A15 Zr3Au by DFT-LDA => N(E) within ~0.4 eV of E_F 1.060 states/eV per atom
MgAgAl4 [C2/m], +2.4% biaxial strain parallel to (001), zero out-of-plane strain by r²SCAN => N(E) within ~0.2 eV of E_F 0.354 states/eV per atom, strain energy 10.15 meV per atom, half-trace of the in-plane stress tensor (compression negative) 3.680 GPa
LiF3 [R-3m] by TASK => computed energy band gap 2.9 eV
CaZrN2 [R-3m], +1% biaxial strain parallel to (0001), zero out-of-plane strain by HSE => computed energy band gap 1.5 eV
Ba2Ca2BiTe2Br [I4/mmm] by GW (G0W0 from HSE06) => computed energy band gap 1.6 eV
La3YSc4S12 [Pm] by vdW-DF2 (remark: doubtful: it includes the strain energy of another functional's geometry) => heat of formation -2.4 eV per atom
Pt3In [I4/mmm] by r²SCAN => crystal density 17.88 g/cm3, mean NN distance 2.818 Å, a-axis length 4.090 Å, unit-cell parameter c 15.55 Å, ⟨d⟩ from the Pt site to its 12 NNs 2.845 Å [experimental value: Pt3In (yixunite, Pm-3m): density 18.33 g/cm³]
In3GaP2Sb2 [Cm] by HISS+SOC => volume 28 A^3/atom
CoV [Pm-3m] by PET-OMat-S (machine-learned potential) => volume 12 A^3/atom
Ti3GeO8 [P-4m2] by r²SCAN (remark: doubtful: the cell and its end members may not have kept one structure) => energy of mixing ΔE_mix (reference states: TiO2 and GeO2, both in space group Fd-3m) -24.05 meV per atom
Se4O9 [R-3], -2% isotropic strain within the (0001) plane by r²SCAN+D3(BJ) => lowest optical phonon frequency at Γ (imaginary shown as negative) 71.58 cm^-1
PdSiGe [Pmn21] by GGA-PBEsol => heat of formation -0.3 eV per atom
Ba3Sb2O8 [R-3m] by PET-OMat-S (machine-learned potential) => lowest optical phonon frequency at Γ (imaginary shown as negative) -56.43 cm^-1
ordered Mg0.4Zn0.6O [R3m] by r²SCAN => crystal density 4.560 g/cm3, mean NN distance 1.970 Å, a-axis length 3.230 Å, unit-cell parameter c 39.26 Å, ⟨d⟩ from the O site to its 4 NNs 1.973 Å
LiAgSO4 [I-4] by GGA-PBEsol => bulk modulus K 49 GPa
Ba2Sr2SbBr5 [Immm] by r²SCAN => electron effective mass 0.45 m_e
Hf2SnS4Se2 [P-3m1], +3.6% shear strain between [0001] and [1-100] by r²SCAN+D3(BJ) (remark: without LO-TO splitting) => highest-frequency Γ mode without LO–TO splitting 325 cm^-1
Gd2Si2O7 [C2/m], -0.75% isotropic strain within the (100) plane by r²SCAN => volume 13 A^3/atom [experimental value: unstrained Gd2Si2O7 (P-1): volume 12.29 Å³/atom (diffraction)]
AgAuIn4 [P4/mmm] by LAK (remark: doubtful: it includes the strain energy of another functional's geometry) => heat of formation -0.1 eV per atom
Ti4TaC4 [I4/m] by GGA-PBEsol (remark: without LO-TO splitting) => highest-frequency Γ mode without LO–TO splitting 678 cm^-1
pyrophanite (MnTiO3) [R-3] by vdW-DF-cx => largest single-site spin moment (m_max) 4.295 μB [experimental value: ordered moment 4.529 μB (for Mn, 5 K, neutron powder diffraction)]
SnSe2 [Fdd2] by SG4 => volume 34 A^3/atom [experimental value: SnSe2 (P-3m1): volume 25.64 Å³/atom (diffraction)]
K3ScCl6 [R-3] by r²SCAN => heat of formation -2.4 eV per atom
Ba2CaNbO6 [C2/m] by PET-MAD-S 1.6 (machine-learned potential) => volume 15 A^3/atom
RbKNa2SeS [Imm2] by r²SCAN => volume 28 A^3/atom
AgZnInSe3 [Cm], at the lattice parameters of AgCdInSe3 by HISS+SOC => computed energy band gap 1.1 eV
ordered K2Te0.5Se0.5 [P4/mmm] by r²SCAN => lowest optical phonon frequency at Γ (imaginary shown as negative) 66.02 cm^-1
Ti3Mo2Rh [P4/mmm] by GGA-PBEsol => bulk modulus K 196 GPa
CaLaAu2As2 [P-3m1] by r²SCAN+rVV10 => heat of formation -1.0 eV per atom
SrPdAuSi2 [I-4m2] by GGA-PBEsol => lowest optical phonon frequency at Γ (imaginary shown as negative) 69.19 cm^-1
K2OsO2Br3Cl [Fmm2] by r²SCAN+D3(BJ)-ATM => heat of formation -1.4 eV per atom
Ag2Sn3 [P-3m1] by HSEsol => volume 24 A^3/atom